When the magnesium nickel chloride MgNiCl₄ in Imma, orthorhombic is calculated with r²SCAN+U, the V/N is 21.6 Å^3/atom. When the V-Cu-Zn compound VCuZn in Cmme, orthorhombic is calculated with r2SCAN, the V/N is 12.8 Å^3/atom. We ran r²SCAN+rVV10 on the gallium niobium sulfide Ga₂Nb₃S₆ in R32, rhombohedral and found that its V/N is 20.5 Å^3/atom. We ran r2SCAN on the manganese germanide Mn₃Ge₅ in P4̄n2, tetragonal and found that its V/N is 15.1 Å^3/atom. When HgFrBr₂Cl in P4/mmm, tetragonal is calculated with r²SCAN+rVV10, the V/N is 33.0 Å^3/atom. We ran r2SCAN on the Zr-Zn-In compound ZrZnIn in P6₃/mmc, hexagonal and found that its V/N is 19.4 Å^3/atom. When Co10GeB3 in Fm-3m is calculated with r2SCAN, the V/N is 9.8 Å^3/atom. We ran r²SCAN+U on the lithium manganese oxide Li₃Mn₂O₅ in P1̄, triclinic and found that its V/N is 8.7 Å^3/atom. We ran r2SCAN on the Mg-In-Sn compound Mg₈In₂Sn in C2/m, monoclinic and found that its V/N is 22.5 Å^3/atom. When the titanium bismuth antimonide Ti₄BiSb in Cmmm, orthorhombic is calculated with r2SCAN, the V/N is 18.8 Å^3/atom. When the barium iron fluoride BaFe₂F₈ in C2, monoclinic is calculated with r²SCAN+U, the V/N is 13.9 Å^3/atom. When the yttrium mercury telluride YHgTe₂ in P1̄, triclinic is calculated with r²SCAN+rVV10, the V/N is 33.6 Å^3/atom. We ran r²SCAN+rVV10 on C₁₂H₁₈F₄O₆ in P2₁2₁2, orthorhombic and found that its V/N is 8.8 Å^3/atom. When the vanadium indium carbide V₃InC in Cmcm, orthorhombic is calculated with r2SCAN, the V/N is 13.7 Å^3/atom. When the lutetium magnesium manganese hydride LuMg₂MnH₈ in P3̄m1, trigonal is calculated with r2SCAN, the V/N is 8.2 Å^3/atom. When the Ti-Ni-Ga compound TiNi₁₄Ga in P4/mmm, tetragonal is calculated with r2SCAN, the V/N is 10.9 Å^3/atom. When Am₂C₃N₆ in C2/m, monoclinic is calculated with r2SCAN, the V/N is 13.8 Å^3/atom. We ran r2SCAN on the ytterbium palladium boride YbPd₃B in Pm3̄m, cubic and found that its V/N is 15.6 Å^3/atom. When it is measured, the volume is 13.66 Å³/atom (diffraction). We ran r2SCAN on the strontium platinum silicide SrPtSi in P2₁3, cubic and found that its V/N is 23.0 Å^3/atom. We ran r²SCAN+rVV10 on the rubidium sodium neptunium bromide RbNa₂NpBr₆ in R3, rhombohedral and found that its V/N is 33.8 Å^3/atom. We ran r2SCAN on the strontium palladium zinc silicide Sr₂Pd₃ZnSi₄ in P4̄m2, tetragonal and found that its V/N is 18.6 Å^3/atom. We ran r2SCAN on the Ti-Ir-Al compound TiIr₂Al₃ in Pmc2₁, orthorhombic and found that its V/N is 15.1 Å^3/atom. We ran r²SCAN+rVV10 on SrSbAs in Cm, monoclinic and found that its V/N is 28.7 Å^3/atom. When La2CuAl2 in C2/m is calculated with r2SCAN, the V/N is 23.8 Å^3/atom.